Formula & Symmetry & System & lab value & Method & Result \\
\hline
magnesium cyanamide & R-3m & uniaxial strain ε = -1% along [0001] & - & evGW0@r2SCAN & calculated smallest direct gap 6.915 eV \\
Pt3S8Sn & P-3m1 & - & - & r2SCAN+D3(BJ) & calculated smallest direct gap 1.252 eV \\
Ca2H2O3 & P-3m1 & uniaxial strain ε = -1.6% along [11-20] & - & HLE17 & calculated smallest direct gap 5.536 eV \\
rhombohedral bismuth selenide & - & uniaxial strain ε = +1.5% along [1-100] & unstrained Bi2Se3 (tetradymite, R-3m): band gap 0.27 eV (298 K) & HSE06+D3 & calculated smallest direct gap 0.881 eV; energy relative to the unstrained cell 1.363 meV/atom; uniaxial stress, positive in tension 1.013 GPa \\
Na2FeC5N6H4O3 & Pnnm & under biaxial strain of -3% in the (001) plane & unstrained Na2FeC5N6H4O3 (Pnnm): optical gap 2.45 eV (single crystal, along a, 100 K, polarized absorption) & DFT (PBEsol) & calculated smallest direct gap 2.363 eV \\
Br6CdCs2Pd & I4/mmm & - & - & hybrid DFT (HSE06) & calculated smallest direct gap 2.405 eV; median energy of the optical transitions 8.009 eV \\
zinc-blende Si0.5Sn0.5 & - & under biaxial strain of -0.75% in the (111) plane & - & rMS-RPBEl & calculated smallest direct gap 0.948 eV \\
ordered Mg0.25Cd0.75O & P-4m2 & - & - & hybrid DFT (HSE06) & calculated smallest direct gap 1.561 eV \\
BaSr2Te4Zn & P2/m & - & - & hybrid DFT (HSE06) & calculated smallest direct gap 1.221 eV; hole mass (harmonic mean over directions) 0.330 m_e \\
Ba2H3N3Sr4 & C2/m & under biaxial strain of +1.5% in the (010) plane & - & DFT (LDA) & calculated smallest direct gap 1.716 eV \\
Cs2NaInBr6 & Fm-3m & - & - & hybrid DFT (HSE06) & calculated smallest direct gap 3.113 eV \\
CaGe8Mg3O20 & Pm & - & - & hybrid DFT (HSE06) & calculated smallest direct gap 4.747 eV; median energy of the optical transitions 12.43 eV \\
As3Cd2Ge2P & C2 & - & - & DFT (r2SCAN) & calculated smallest direct gap 0.320 eV \\
HgMg6S2Te8Zn3 & Cm & under biaxial strain of -1% in the (100) plane & - & hybrid DFT (HSE06) & calculated smallest direct gap 1.337 eV; energy relative to the unstrained cell 1.458 meV/atom; mean in-plane stress, positive in tension -0.783 GPa \\
SSeSi & Pbcm & Pbcm ordering, 33% unlike pairs & - & DSH & calculated smallest direct gap 4.527 eV \\
GaO3Sb & R3m & - & - & hybrid DFT (HSE06) & calculated smallest direct gap 4.738 eV \\
indium disilicate & P21/c & with the lattice vectors of Y2Si2O7 & - & hybrid DFT (HSE06) & calculated smallest direct gap 3.926 eV \\
BePbS4Zn2 & P3m1 & with the lattice vectors of PbBeZn2Se4 & - & GLLB-SC & calculated smallest direct gap 2.121 eV \\
K2Cd2STeSe & Cm & - & - & PBEsol0 & calculated smallest direct gap 2.809 eV \\
Mg2SnS4 & Cmc21 & - & Mg2SnS4 (orthorhombic, Pnma): band gap 2.05 eV (approximate) & r2SCAN0 & calculated smallest direct gap 3.022 eV \\
C11H20N2O3 & P1 & - & - & M06-2X & calculated smallest direct gap 9.003 eV \\
Cl8F3HLa4 & Imm2 & 1.5 GPa & - & HSE06+D3 & calculated smallest direct gap 5.554 eV \\
HgPbSe2 & P-4m2 & with the lattice vectors of CdHgSe2 & - & r2SCAN50 & calculated smallest direct gap 3.028 eV \\
Rb2NaCoH6 & P-3m1 & - & - & DD-r2SCANH & calculated smallest direct gap 6.432 eV; median energy of the optical transitions 12.09 eV \\
NaAuC2 & P4/mmm & +2% biaxial strain in the (001) plane & - & DFT (LDA) & calculated smallest direct gap 1.489 eV \\
C10H10Br6IN2P & C2/m & 2 GPa & - & HSE06+D3 & calculated smallest direct gap 1.541 eV \\
Pb7SSe4Te2 & R-3m & uniaxial strain ε = +1.6% along [11-20] & - & WC & calculated smallest direct gap 0.506 eV \\
CdSb2Sr2 & Cmc21 & - & - & v2-sregTM & calculated smallest direct gap 0.942 eV \\
C5H10N2O5 & C2/c & 0.5 GPa & - & vdW-DF2 & calculated smallest direct gap 4.701 eV \\
Bi3O16SbV4 & P2 & under biaxial strain of -0.8% in the (100) plane & - & DFT (PBEsol) & calculated smallest direct gap 1.915 eV \\
Ge2H6O2S & Cmcm & -2.25% uniaxial strain along [010], other dimensions held & - & GW (G₀W₀@HSE06) & calculated smallest direct gap 5.716 eV \\
rock-salt magnesium sulfide & - & - & - & DFT (PBEsol) & calculated smallest direct gap 3.710 eV \\